NH4B3H8 (Cmcm): calculated and measured properties

Volume. Calculations give 7.2 Å³/atom with r2SCAN+rVV10. In the lab it is 7.75 Å³/atom (150 K, diffraction).